Simulation summary

When the (10-11) facet of Ir2 Sc4 Si1 (space group R-3m) (15.4 Å thin film) is calculated with HSE06 hybrid DFT, the density of states within about 0.2 eV of the Fermi energy is 0.511 states/eV per atom.

When substitutional Co on the Li site (Co_Li) in Cs1 Hg1 Li1 Se2 (space group I-4m2) (1/5 substitution) is calculated with r2SCAN+rVV10 (remark: doubtful: the moment doesn't fit the electron count, so bands are partly filled on this k-mesh), the total spin magnetic moment of the cell is 2.493 Bohr magnetons and the maximum local spin moment is 2.225 Bohr magnetons.

When a neutral Sr vacancy (site 2 of 2) in Sr8BiSb5 (space group I-4) (28-atom cell) is calculated with r2SCAN+SOC, the density of states within about 0.4 eV of the Fermi energy is 0.708 states/eV per atom.

We ran r2SCAN meta-GGA on the (110) facet of Al1 N1 Zr3 (space group Cmcm) (6.4 Å thin film) and found that its surface formation energy is 2.13 J/m^2.

When a two-dimensional structure of Mo1 S10 Ta2 W2 (space group Cm) (1 ML) is calculated with HSE06+D3(BJ), the computed VBM–CBM gap is 0.57 eV.

We ran vdW-DF2 on a neutral vacancy on the Al sublattice (V_Al) (site 5 of 5) in Al5 As3 Ga2 P4 (space group P1) (28-site supercell) (remark: doubtful: the moment doesn't fit the electron count, so bands are partly filled on this k-mesh) and found that its total spin magnetic moment of the cell is 0.668 Bohr magnetons and its maximum local spin moment is 0.103 Bohr magnetons.

We ran DFT (PBEsol) on substitutional Fe on the Ni site (Fe_Ni) (next to 3 B and 10 Ni) in B1 Ni3 (space group P1) (1/24 substitution) and found that its a is 4.137 Å, its b-axis length is 6.254 Å, its lattice parameter c is 6.262 Å, its doped-site bond distance d_avg, averaged over the 13 nearest neighbours is 2.403 Å and its relative change in mean atomic volume is 0.258 %.

When Ba2 Bi1 Li2 Sb1 (space group P-6m2) is calculated with TASK, the electron effective mass m* is 0.41 m_e.

We ran MACE-MPA-0 (machine-learned potential) on Nb6 Pd1 V1 (space group I4/mmm) and found that its V/N is 17.3 Å³/atom.

We ran BEEF-vdW on the (100) facet of Co1 O4 V1 (space group C2/m) (5.5 Å thin film) (remark: doubtful: it includes the strain energy of another functional's geometry) and found that its surface formation energy is 0.58 J/m^2.

When the (100) surface of SrFe2NAs (space group Cmcm) (7.7 Å film) is calculated with DFT (PBEsol), the density of states within about 0.2 eV of the Fermi energy is 0.859 states/eV per atom, the electron spin polarization in an energy window around EF is -35.81 % and the maximum local spin moment is 1.179 Bohr magnetons.

We ran r2SCAN meta-GGA on substitutional Sr on the Ca site (Sr_Ca) in Al4 Ca2 Ge1 Pd3 (space group P-4m2) (1/8 substitution) and found that its substitutional energy is 0.13 eV.

When neutral antisite Mg on the Ga sublattice (Mg_Ga) in Ga1 Mg1 Pd1 (space group I4mm) (27-site supercell, all Δμ = 0 relative to the elemental phases) is calculated with PET-MAD-S 1.6 (machine-learned potential), the defect formation enthalpy ΔHf is 0.08 eV.

When La2 Ni1 O6 Ti1 (space group R-3) is calculated with HSE06 hybrid DFT (remark: not the ground state), the computed maximum bandgap in the neighbourhood of the Fermi energy is 4.152 eV, the computed HOMO-LUMO energy gap ΔEHL is 4.152 eV and the maximum local spin moment is 1.731 Bohr magnetons. Experiment gives La2 Ni1 O6 Ti1 (P21/c) an ordered moment of 2.05 μB (for Ni, 1.5 K, neutron powder diffraction).

When the (100) surface of CaNiRuGe2 (space group I-4m2) (8.0 Å film) is calculated with vdW-DF-C09, the density of states within about 0.2 eV of the Fermi energy is 0.518 states/eV per atom.

We ran r2SCAN meta-GGA on substitutional Ni on the vanadium site (Ni_V) in N1 V1 (space group I41md) (1/18 substitution) and found that its substitutional energy is 4.41 eV.

We ran r2SCAN meta-GGA on substitutional Al on the Sn site (Al_Sn) (site 2 of 3) in ordered Sn0.3Ge0.1Si0.6 (space group R3m) (1/12 substitution) and found that its a is 4.079 Å, its lattice parameter c is 50.54 Å, its doped-site bond distance d_avg, averaged over the 4 nearest neighbours is 2.447 Å and its relative change in mean atomic volume is -1.028 %.

When substitutional Hf on the Ti site (Hf_Ti) in 1T-TiSe2 (space group P-3m1) (Hf doping level: 11.1%) is calculated with r2SCAN meta-GGA, the density of states within about 0.4 eV of the Fermi energy is 0.278 states/eV per atom.

When the (100) surface of PtB (space group I4/mmm) (3.8 Å film) is calculated with TM (remark: doubtful), the density of states within about 0.2 eV of the Fermi energy is 0.482 states/eV per atom.

We ran DFT (PBEsol) on the (101) facet of Al3 Ru2 Zn1 (space group P4/mmm) (5.8 Å thin film) and found that its work function is 4.05 eV.

We ran DFT (PBEsol) on a neutral vacancy on the S sublattice (V_S) (site 5 of 7) in ordered CdS0.875Se0.125 (space group P3m1) (48-site supercell, all Δμ = 0 relative to the elemental phases) (remark: doubtful: two programs disagree under PBEsol) and found that its defect formation enthalpy ΔHf is 2.69 eV.

When Au1 In1 S1 Te1 (space group Cm) is calculated with r2SCAN meta-GGA, the density of states within about 0.4 eV of the Fermi energy is 0.275 states/eV per atom.

We ran evGW0@r2SCAN on a neutral vacancy on the F sublattice (V_F) in Cs1 F6 Na1 Pb1 (space group P312) (27-site supercell) (remark: doubtful) and found that its computed maximum bandgap in the neighbourhood of the Fermi energy is 4.378 eV.

We ran HSE06 hybrid DFT on a (110) film of Fr2Se (about 15 Å thick, with Cs for the outermost Fr) and found that its ionization potential (IP) is 3.60 eV.